DFT results

- AlAs2In (#156), -2% biaxial strain in the (11-20) plane: DFT-HSE06 (remark: without LO-TO splitting) highest zone-center phonon 365 cm-1
- Ga3InN4 (#160), on the lattice of InAl3N4: DFT-HSE06 calculated band gap 1.96 eV [lab value: Ga3InN4 (alloy, P63mc): band gap 2.55 eV (film, 105 nm, 295 K, optical transmission)]
- La6In2N (Fm-3m): DFT-HSE06 density of states within about 0.2 eV of the Fermi level 0.605 states/eV per atom
- C4Ti2VZr (#12), -3.6% biaxial strain in the (001) plane, other dimensions held: GFN1-xTB (tight binding) energy relative to the unstrained cell 54.49 meV/atom, mean in-plane stress, positive in tension -27.80 GPa
- Al6AsNP4 (#156), at 8 GPa: MS1 median energy of the optical transitions 5.732 eV
- Cl2Cr (#36): rVV10 (remark: not the ground state) bulk modulus 22 GPa
- Nb10Pb7 (P-31m): DFT-r2SCAN density of states within about 0.4 eV of the Fermi level 0.596 states/eV per atom, shear modulus (Hill average) 44.33 GPa, Young's modulus (Hill average) 117.4 GPa, elastic constant C11 182.8 GPa, elastic constant C12 100.6 GPa, elastic constant C13 79.70 GPa
- F6IrNO2 (#65): r2SCAN+D3(BJ) calculated band gap 0.25 eV
- Cl6HgMnNa2 (#146): PET-OMat-S (machine-learned potential) lowest optical phonon at the zone centre (negative if imaginary) 50.26 cm⁻¹
- S3Sn4Te (#38), +0.8% biaxial strain in the (100) plane: DFT-r2SCAN longest distance from S to its first shell of neighbours 3.364 Å
- BaFeN3 (#26): DFT-r2SCAN density of states within about 0.2 eV of the Fermi level 0.228 states/eV per atom
- Rb2NiH4 (I4/mmm): PET-OMat-S (machine-learned potential) shear modulus (Hill average) 6.63 GPa, Young's modulus (Hill average) 17.14 GPa, elastic constant C11 21.14 GPa, elastic constant C12 10.58 GPa, elastic constant C13 7.82 GPa, elastic constant C33 29.49 GPa
- GaInLa4Rh4 (#12): optPBE-vdW volume 23.3 Å³/atom
- CuH6Ni (#148): DFT-r2SCAN formation energy 0.31 eV/atom
- Pb2SnS3 (Pmmn), -1% biaxial strain in the (001) plane: rMS-RPBEl volume 26.6 Å³/atom
- Cu5Ge (#12), -2.4% biaxial strain in the (100) plane: DFT-r2SCAN volume 11.8 Å³/atom